Computed values

| Compound | Space group | Case | lab value | Functional | Remark | Result |
|---|---|---|---|---|---|---|
| orthorhombic AlGaCa$_2$O$_5$ | Ima2 | - | - | r²SCAN | - | volume 11.8 Å³ per atom |
| Ge3TeS2 | C2/m | (001) surface | - | r²SCAN+rVV10 | - | ionization potential 4.36 eV |
| monoclinic MgLi$_2$ | C2/m | - | - | r²SCAN+rVV10 | - | density 1.03 g/cm³; energy above competing phases 7 meV/atom; cohesive energy 1.71 eV/atom; states at Fermi level 0.45 per eV per atom |
| tetragonal Ag$_3$GeTe$_4$ | I$\bar{4}$2m | neutral Te-site vacancy, Te-rich | - | r²SCAN+rVV10 | - | defect formation energy 1.49 eV |
| orthorhombic Cu$_3$BiO$_6$ | Cmmm | neutral O-site vacancy | - | r²SCAN | - | change of the net moment by a vacancy -2.29 μB |
| trigonal BiHgAs | P3m1 | (01$\bar{1}$1) surface | - | r²SCAN+rVV10 | - | surface energy 0.46 J/m² |
| monoclinic Pd$_2$BiSbS$_2$ | P2$_1$ | - | - | r²SCAN+rVV10 | - | bulk modulus 98 GPa |
| hexagonal Sn$_3$Zr$_5$N | P6$_3$/mcm | - | - | r²SCAN | - | net moment 0.00 μB per atom |
| Co2BeSi | P4/mmm | elements: metals | - | r²SCAN | - | energy of the cheapest swap of two unlike atoms -0.34 eV |
| triclinic Mn$_{11}$Cu$_7$O$_{24}$ | P1 | - | - | r²SCAN | - | volume 10.2 Å³ per atom |
| monoclinic InBiO$_4$ | P2/c | (11$\bar{1}$) surface | - | r²SCAN | - | surface energy 1.06 J/m² |
| orthorhombic Li$_2$KAs | Pmmn | - | - | r²SCAN+rVV10 | - | energy of formation -0.71 eV per atom |
| CsTmZnTe3 | Cmcm | - | - | the study of doping limits (r²SCAN+rVV10, against HSE06's band edges) | - | n-type doping limit below the conduction-band bottom 0.38 eV; p-type doping limit above the valence-band top -0.50 eV |
| tetragonal MoLa$_2$O$_6$ | I4$_1$/acd | - | MoLa2O6 (I-42m): volume = 14.85 Å³/atom (diffraction) | r²SCAN+U | - | volume 15.0 Å³ per atom |
| tetragonal Zn$_4$Te$_3$Se | I$\bar{4}$2m | - | - | the study of doping limits (r²SCAN+rVV10, against HSE06's band edges) | - | p-type doping limit above the valence-band top -0.53 eV; n-type doping limit below the conduction-band bottom 0.30 eV |
| hexagonal SnZr$_3$N$_2$ | P6$_3$/mmc | (10$\bar{1}$2) surface | - | r²SCAN | - | surface energy 1.58 J/m² |
| tetragonal Bi$_2$TlCa | P4/mmm | - | - | r²SCAN+rVV10 | - | energy of the cheapest swap of two unlike atoms 0.39 eV |
| Sr5Ag2O8 | I4/mmm | - | - | HSE | - | theoretical least direct gap 2.34 eV |
| monoclinic Al$_2$Se$_3$ | Cc | - | band gap = 3.1 eV (α, monoclinic) | HSE | - | theoretical band gap 2.92 eV |
| C49 TiSi2 | Cmcm | dilute Ir solute | - | r²SCAN | - | heat of solution of Ir -0.54 eV; heat of solution of Ir at saturation 1.15 eV; change of volume by one atom of Ir 2.6 Å³ |
| orthorhombic Sc$_2$LaO$_4$ | Cmcm | - | - | r²SCAN+rVV10 | - | net moment 0.00 μB per atom |
| monoclinic Ge$_4$SiSe$_6$ | Cc | Hg dopant on a Si site | - | the study of a defect (r²SCAN+rVV10, against HSE06's band edges) | - | defect's formation energy in mid-gap, under the growth that favours it 0.15 eV |
| cubic N$_8$H$_{32}$SiTe$_3$Br$_{24}$ | Pm$\bar{3}$m | - | - | HSE06+D3 | - | theoretical band gap with spin-orbit coupling 2.22 eV; density 3.57 g/cm³; energy above competing phases 11 meV/atom |
| monoclinic GaNaSi$_2$O$_6$ | C2/c | - | - | HSE | - | theoretical least direct gap 6.63 eV |
| tetragonal ZnNi$_4$La$_2$Sb$_3$ | P$\bar{4}$m2 | - | - | r²SCAN | - | volume 19.3 Å³ per atom |
| CaTa4O11 | P6322 | interstitial Fe | - | the study of a defect (r²SCAN, against HSE06's band edges) | - | defect's formation energy in mid-gap, under the growth that favours it 0.09 eV; interstitial's formation energy in mid-gap, from its element 0.09 eV |
| monoclinic WTl$_2$O$_4$ | C2 | - | - | r²SCAN | - | bulk modulus 22 GPa |
| tetragonal AlRh$_{23}$Nb$_8$ | P4/mmm | - | - | r²SCAN | - | net moment 0.00 μB per atom |
| tetragonal In$_2$Ni$_9$Gd | P4/mbm | (100) surface | - | r²SCAN | - | surface energy 1.85 J/m² |
| rhombohedral Zr$_4$PbS$_8$ | R$\bar{3}$m | - | - | r²SCAN | - | bulk modulus 43 GPa |
| tetragonal VAgN$_2$ | I$\bar{4}$2d | (101) surface | - | r²SCAN | may be polar | surface energy 1.57 J/m² |
| BaAl4 | I4/mmm | - | density = 3.54 g/cm³ (X-ray density) | GGA-PBEsol | - | density 3.55 g/cm³; energy above competing phases -90 meV/atom; states at Fermi level 0.26 per eV per atom |